Lu$_{3}$PtAu$_{2}$ (P4/mmm, #123) / MACE-MPA-0 (machine-learned potential) / shear modulus (Hill average): 41.96 GPa / Young's modulus (Hill average): 110.2 GPa / elastic constant C11: 162.3 GPa / elastic constant C12: 68.94 GPa / elastic constant C13: 71.42 GPa / elastic constant C33: 140.0 GPa
Cd2Zn4S2TeSe3 (Cm), +1% uniaxial strain along [001] / DFT-PBEsol / hole mass (harmonic mean over directions): 0.227 m_e / energy relative to the unstrained cell: 0.427 meV/atom / uniaxial stress, positive in tension: 0.652 GPa
ScV$_{2}$ (P6/mmm, #191) / PBEsol+DMFT / largest lasting moment of a d shell in the paramagnet: 0.346 μB / largest instantaneous moment of a d shell: 1.991 μB / mass enhancement of the quasiparticles: 1.347
Sc$_{2}$Al$_{2}$B$_{3}$N$_{7}$ (Imm2, #44), lattice fixed to that of Ga$_{2}$Al$_{2}$B$_{3}$N$_{7}$ / vdW-DF-C09 / electron effective mass: 0.48 electron masses
YNbO$_{4}$ (I4$_{1}$/amd, #141) / MGGAC / hole mass (harmonic mean over directions): 1.561 m_e
wurtzite ZnTe (P6$_{3}$mc, #186), uniaxial ε_[11$\bar{2}$0] = +2%, ε$_{⊥}$ = 0 / DFT (r2SCAN) / calculated band gap: 1.71 eV; vs measured: ZnTe (P63mc): band gap 2.3 eV (nanostructure, micro-photoluminescence of single nanowires at room temperature)
W$_{3}$MoCu$_{2}$Al$_{10}$ (P4/mmm, #123) / PET-OMat-S (machine-learned potential) / shear modulus (Hill average): 103.2 GPa / Young's modulus (Hill average): 250.7 GPa / elastic constant C11: 340.1 GPa / elastic constant C12: 36.77 GPa / elastic constant C13: 71.88 GPa / elastic constant C33: 276.9 GPa
C17H10FN3O2 (P-1) / PET-OMat-S+D3(BJ) (machine-learned potential) (remark: doubtful: the cell isn't fully relaxed) / volume: 9.8 Å³ per atom; vs measured: volume 10.26 Å³/atom (293 K, diffraction)
Ir$_{2}$Pt (P$\bar{3}$m1, #164) / DFT (r2SCAN) / elastic Debye temperature: 362.2 K
CuAl$_{3}$As$_{2}$Se$_{2}$ (P$\bar{4}$m2, #115) / DFT (r2SCAN) (remark: doubtful) / electron effective mass: 0.44 electron masses
A15 V$_{3}$Rh / DFT (r2SCAN) / calculated band gap: 0.00 eV; vs measured: band gap 0 eV (A15, a metal, no gap)
Ga$_{4}$C$_{3}$ (R$\bar{3}$m, #166) / DFT-PBEsol / shear modulus (Hill average): 102.1 GPa / Young's modulus (Hill average): 248.8 GPa / elastic constant C11: 322.9 GPa / elastic constant C12: 107.8 GPa / elastic constant C13: 55.74 GPa
ZrV$_{3}$ (P4/nmm, #129) / DFT-PBEsol / volume: 15.4 Å³ per atom
Ti$_{2}$Co$_{3}$Ga (R$\bar{3}$m, #166) / SevenNet-l3i5 (machine-learned potential) / volume: 12.9 Å³ per atom
Nb$_{3}$Ni$_{2}$ (P6$_{3}$/mmc, #194), strained +1.12% in shear between [11$\bar{2}$0] and [0001] / DFT (r2SCAN) / density of states within about 0.2 eV of the Fermi level: 1.107 states/eV per atom / energy relative to the unstrained cell: 0.476 meV/atom / shear stress: 0.813 GPa
V$_{8}$Zn (I4/mmm, #139) / DFT (r2SCAN) / density of states within about 0.2 eV of the Fermi level: 1.150 states/eV per atom
Rh$_{3}$Ni$_{2}$Cu (P3m1, #156) / TM / density of states within about 0.2 eV of the Fermi level: 1.389 states/eV per atom / spin polarisation near the Fermi level: -19.27 % / largest spin moment on one atom: 0.805 μB
C$_{6}$H$_{11}$AuCl$_{2}$S$_{3}$ (P2$_{1}$2$_{1}$2$_{1}$, #19), -1% [001] uniaxial strain / BEEF-vdW / electron effective mass: 2.59 electron masses
MnCo$_{2}$Ni$_{4}$Pt (Fmm2, #42) / DFT-PBEsol / density of states within about 0.2 eV of the Fermi level: 1.080 states/eV per atom / spin polarisation near the Fermi level: -59.87 % / largest spin moment on one atom: 3.228 μB
HfZrV$_{6}$Ge$_{4}$ (Amm2, #38), -1.2% equibiaxial strain in (001) / HISS (remark: doubtful: the average over energy may be far from the value at the Fermi level itself, and can even change the other way) / density of states within about 0.4 eV of the Fermi level: 0.252 states/eV per atom
Y$_{5}$Rh$_{2}$O$_{12}$ (C2/m, #12) / hybrid DFT (HSE06) / magnetic moment: 0.16 μB per atom
InGaS3 (P61), -4.5% uniaxial strain along [0001] / DFT-PBEsol / volume: 22.8 Å³ per atom
MoCo$_{4}$Al$_{5}$ (P4/mmm, #123), -1% equibiaxial strain in (100) / WC / density of states within about 0.2 eV of the Fermi level: 0.635 states/eV per atom
ThCr2Si2-type SmCo2P2, -0.8% uniaxial strain along [001] / BEEF-vdW / volume: 14.8 Å³ per atom
Co2Cu3Al3 (Pmmm) / DFT-PBEsol / density of states within about 0.2 eV of the Fermi level: 0.504 states/eV per atom / spin polarisation near the Fermi level: 1.93 % / largest spin moment on one atom: 0.345 μB
MgCd2Zn2O5 (C2221) / DFT (r2SCAN) / volume: 13.5 Å³ per atom
Mo$_{2}$Ga$_{2}$C (P6$_{3}$/mmc, #194) / PET-OMAD-S (machine-learned potential) / bulk modulus: 136 GPa; vs measured: bulk modulus 139 GPa (synchrotron X-ray diffraction in a diamond anvil cell)
VZnGa (P63/mmc) / r²SCAN+D3(BJ) / magnetic moment: 0.51 μB per atom
Lu$_{3}$AlO$_{6}$ (Cmc2$_{1}$, #36) / hybrid DFT (HSE06) / volume: 12.5 Å³ per atom
SbAs$_{5}$S$_{3}$Se$_{6}$ (Cm, #8), -1.5% [100] uniaxial strain / rev-vdW-DF2 / volume: 22.9 Å³ per atom
LaNiAs (P6$_{3}$/mmc, #194) / DFT-PBEsol / density: 7.587 g/cm³ / mean distance to the nearest neighbour: 2.629 Å / lattice constant a: 4.122 Å / lattice constant c: 8.106 Å / mean distance from the As site to its 3 nearest neighbours: 2.380 Å
TiPt$_{2}$Al$_{5}$ (I4/mmm, #139), +1.2% [100] uniaxial strain / DFT (r2SCAN) / density of states within about 0.2 eV of the Fermi level: 0.285 states/eV per atom / energy relative to the unstrained cell: 1.214 meV/atom / uniaxial stress, positive in tension: 2.143 GPa